Zn8SeS3Te4 [C2, No. 5] / PET-OMat-S (machine-learned potential) (remark: without LO-TO splitting) / highest optical phonon frequency at Γ 274 1/cm
ScInSe3 [P21/m, No. 11] / PBEsol (remark: without LO-TO splitting) / highest optical phonon frequency at Γ 278 1/cm
HSbS2 [C2/m, No. 12] / PET-OMat-S+D3(BJ) (machine-learned potential) (remark: without LO-TO splitting) / highest optical phonon frequency at Γ 2531 1/cm
Zr3Pt4P4 [I-42m] / PBEsol (remark: without LO-TO splitting) / highest optical phonon frequency at Γ 326 1/cm
TeAsI [C2/m, No. 12] / vdW-DF (remark: without LO-TO splitting) / highest optical phonon frequency at Γ 199 1/cm
SrCaPt2O6 [C2/m] / PBEsol (remark: without LO-TO splitting) / highest optical phonon frequency at Γ 658 1/cm
YScAl6 [P4/mmm, No. 123] / PET-MAD-S 1.6 (machine-learned potential) (remark: without LO-TO splitting) / highest optical phonon frequency at Γ 319 1/cm
ZnWSe4 [P2/c, No. 13] / PET-OMAD-S (machine-learned potential) (remark: without LO-TO splitting) / highest optical phonon frequency at Γ 265 1/cm
Nb5WV4 [P4/mmm] / r²SCAN (remark: without LO-TO splitting) / highest optical phonon frequency at Γ 248 1/cm
C22H19NOSe [P1, No. 1] / r2SCAN+D3(BJ) (remark: without LO-TO splitting) / highest optical phonon frequency at Γ 3198 1/cm
C6H13ClN2 [Cmc21, No. 36] / HSE06+D3(BJ) (remark: without LO-TO splitting) / highest optical phonon frequency at Γ 3182 1/cm
Cs2YInI6 [P4/mmm, No. 123] / MACE-MPA-0 (machine-learned potential) (remark: without LO-TO splitting) / highest optical phonon frequency at Γ 165 1/cm
NiTiO3 [Pnma, No. 62] / PET-OMat-S (machine-learned potential) (remark: without LO-TO splitting) / highest optical phonon frequency at Γ 735 1/cm [experiment: NiTiO3 (R-3): highest zone-centre phonon 705 cm⁻¹ (powder, Raman spectroscopy)]
NiZn2In [P63/mmc] / PET-OMat-S (machine-learned potential) (remark: without LO-TO splitting) / highest optical phonon frequency at Γ 223 1/cm
Na2MgSnCl6 [R3, No. 146] / PBEsol (remark: without LO-TO splitting) / highest optical phonon frequency at Γ 249 1/cm
LuSbO4 [I41/amd, No. 141] / PET-MAD-S 1.6+D3(BJ) (machine-learned potential) (remark: without LO-TO splitting) / highest optical phonon frequency at Γ 845 1/cm
LuRhH6 [R-3m] / PET-OMat-S (machine-learned potential) (remark: without LO-TO splitting) / highest optical phonon frequency at Γ 2033 1/cm
Ru2CuAl4 [I4/mmm] / PBEsol (remark: without LO-TO splitting) / highest optical phonon frequency at Γ 377 1/cm
BaCuTeF [P4/nmm, No. 129] / PBEsol (remark: without LO-TO splitting) / highest optical phonon frequency at Γ 245 1/cm
Pb4CdS3Se2 [I4/mmm, No. 139] / MACE-MPA-0 (machine-learned potential) (remark: without LO-TO splitting) / highest optical phonon frequency at Γ 282 1/cm
Ni2AgIn2 [P3m1] / PBEsol (remark: without LO-TO splitting) / highest optical phonon frequency at Γ 236 1/cm
MnAl6Ga2 [P-62m, No. 189] / LDA (remark: without LO-TO splitting) / highest optical phonon frequency at Γ 333 1/cm
Rh3Co13 [Cmm2, No. 35] / SevenNet-0 (machine-learned potential) (remark: without LO-TO splitting) / highest optical phonon frequency at Γ 284 1/cm
Ba3SiF2 [Immm] / PET-MAD-S 1.6 (machine-learned potential) (remark: without LO-TO splitting) / highest optical phonon frequency at Γ 231 1/cm